Simulation summary

rock-salt InN, +1% strain along the [111] axis, no transverse cell relaxation by HSE -> computed Eg^dir 1.795 eV, energy difference ΔE with respect to the unstrained lattice 1.455 meV per atom, axial stress under uniaxial loading (tensile positive) 3.716 GPa [experimental value: unstrained InN (P63mc): band gap = 0.7 eV (photoluminescence)]
monoclinic RbCsH₄N₂ in Pm, #6, +3% (001) biaxial strain by DD-r2SCANH -> computed Eg^dir 5.214 eV
rhombohedral AlCdAsSe in R3m, #160, lattice parameters set to ZnAlAsSe values by evGW@r2SCAN -> computed Eg^dir 3.072 eV
monoclinic Sn₃ScC₃N in Pm, #6, lattice parameters set to GaSn₃C₃N values by HSE -> computed Eg^dir 2.625 eV
tetragonal WLiRbO₄ in I-4, #82, -1.2% axial strain in the [001] direction by HSE -> computed Eg^dir 6.406 eV
Ga5Al3Sb4As4 in Amm2, -1.5% uniaxial strain along [100] by HSE -> computed Eg^dir 0.876 eV
monoclinic ordered Cs₀.₄Li₀.₆At in C2/m, #12 by HISS+SOC -> computed Eg^dir 3.085 eV
hexagonal InScSe₂ in P6₃/mmc, #194, +2% (0001) biaxial strain by r2SCAN-L -> computed Eg^dir 0.958 eV
monoclinic MgCa₂S₃ in Cc, #9 by r2SCAN-L -> computed Eg^dir 3.899 eV
Ga6Se5S in P3m1 by r2SCAN+D3(BJ) -> computed Eg^dir 1.477 eV
Pd2Cl5F3 in Cm, -2.4% biaxial strain in the (001) plane by PBE0 -> computed Eg^dir 2.059 eV
TiSn3S6Se2 in C2/m, on the lattice of HfSn3S6Se2 by evGW0@r2SCAN -> computed Eg^dir 1.283 eV
InWN3 in R3c, on the lattice of YWN3 by MVS -> computed Eg^dir 2.444 eV
orthorhombic La₂SeO₅ in Aem2, #39 by r2SCAN+D3(BJ) -> computed Eg^dir 3.926 eV
hexagonal YTeH in P-6m2, #187, -3.6% strain along the [0001] axis, no transverse cell relaxation by GGA-PBEsol -> computed Eg^dir 1.221 eV
wurtzite CdO in P63mc, +2% uniaxial strain along [1-100] by PBE0 -> computed Eg^dir 1.751 eV [experimental value: unstrained CdO (Fm-3m): smallest direct gap = 2.28 eV]
rhombohedral HgCd₄STe₄ in R3m, #160 by Hartree-Fock -> computed Eg^dir 6.036 eV
orthorhombic AgScSrSe₃ in Cmcm, #63 by r2SCANh -> computed Eg^dir 2.052 eV
rhombohedral CdMgSSe in R3m, #160, -2.25% (0001) biaxial strain by DD-RSH-CAM -> computed Eg^dir 2.727 eV
tetragonal Al₂BaSe₄ in I4/m, #87, lattice parameters set to BaFe₂Se₄ values by GGA-PBEsol -> computed Eg^dir 1.951 eV
Cs2Ba2BiSb in P-4m2 by r²SCAN -> computed Eg^dir 1.024 eV
BiAlO3 in R-3, on the lattice of BiGaO3 by SG4 -> computed Eg^dir 3.326 eV
AlB3N4 in Cm, +1.6% uniaxial strain along [100] by vdW-DF-C09 -> computed Eg^dir 2.826 eV
NaBiTi2O6 in Imm2, on the lattice of NaBiHf2O6 by DD-RSH-CAM+SOC -> computed Eg^dir 5.229 eV [experimental value: unstrained Na0.5Bi0.5TiO3 (alloy, R3c): optical gap = 3.03 eV (ceramic, direct-gap Tauc plot, UV-visible Tauc plot)]